Crystal, Space group, System, Method, Remark, Result, observed
1T-PtSe₂, #164, "Sn atom occupying a Pt lattice site, 1 of 9 replaced", r2SCAN+D3(BJ), -, substitution energy 0.04 eV, -
(112̄0) CaAu₂Al surface, #166, 6.7 Å thick, HSEsol, -, calculated band gap 0.00 eV, -
Fr4Zn2Cd2Sb3As, Imm2, -, LC-ωPBE, -, volume 37.0 Å³/atom, -
(010) Hf₂RuSi₂ surface, #12, 8.0 Å thick, PBEsol, -, density of states within about 0.2 eV of the Fermi level 0.833 states/eV per atom, -
TiSe, #62, -, rev-vdW-DF2, doubtful: it includes the strain energy of another functional's geometry, formation energy -1.17 eV/atom, "TiSe (phase not stated): formation enthalpy -222 kJ/mol (298.15 K, provisional value, uncertainty 42 kJ/mol, phase homogeneity range uncertain, calorimetry)"
orthorhombic MgGeN₂, -, "Ta atom occupying a Ge lattice site, 1 of 8 replaced", PBE0, "doubtful: the moment doesn't fit the electron count, so bands are partly filled on this k-mesh", calculated widest gap near the Fermi level 3.773 eV; calculated gap between filled and empty levels 0.000 eV; net spin moment of the cell 0.750 μB; largest spin moment on one atom 0.518 μB, "MgGeN2 (Pna21): band gap 4.28 eV (film, optical transmittance)"
alpha-Zn₃V₂O₈, -, "Ag atom occupying a vanadium lattice site, 1 of 4 replaced", r2SCAN+D3(BJ), -, substitution energy 12.64 eV, -
W₃VS₄Se₄, #156, "neutral vacancy on the S sublattice (site 2 of 4), 36 atoms per supercell", HSE12, -, net spin moment of the cell 1 μB; largest spin moment on one atom 0.298 μB, -
Mg₄PtSn, #166, "In atom occupying a Mg lattice site (10-fold site), In doping level: 3.57%", rev-vdW-DF2, "doubtful: the k-mesh, or the interpolation on it, may be too coarse", density of states within about 0.4 eV of the Fermi level 0.353 states/eV per atom, -
Rb₂NaNbOF₅, #107, "neutral vacancy on the F sublattice (2-fold site), 30 atoms per supercell", HSEsol, "doubtful: the average over energy may be far from the value at the Fermi level itself, and can even change the other way", density of states within about 0.4 eV of the Fermi level 0.286 states/eV per atom, -
Ga₆As₅Sb, #6, "neutral vacancy on the As sublattice (site 2 of 5), 48-atom supercell, referenced to the pure elements", SOGGA, doubtful: it includes the strain energy of another functional's geometry, formation energy 3.05 eV, -
SrRh₆GeAs₃, #187, "Sb atom occupying an As lattice site, 1 of 9 replaced", PBEsol, -, substitution energy 0.49 eV, -
RbCuCl₃, #139, -, MACE-MPA-0 (machine-learned potential), -, formation energy -1.23 eV/atom, -
(110) KNa₂Sb surface, #225, 5.4 Å thick, r2SCAN, -, calculated smallest direct gap 0.696 eV, "KNa2Sb (cubic, AlCu2Mn type, Fm-3m): band gap 1.0 eV (p-type)"
Hf₂TaMoSi₂, #31, "neutral vacancy on the Si sublattice (next to 5 Hf, 1 Mo and 3 Ta), 24-atom supercell, referenced to the pure elements", MACE-MPA-0 (machine-learned potential), -, formation energy 3.74 eV, -
TaMo₅Mn₂Ru₄, #107, -, r2SCAN, doubtful: the cell and its end members may not have kept one structure, energy of mixing from Ta3MnRu2 and Mo3MnRu2 in the P4/mmm structure 114.5 meV/atom, -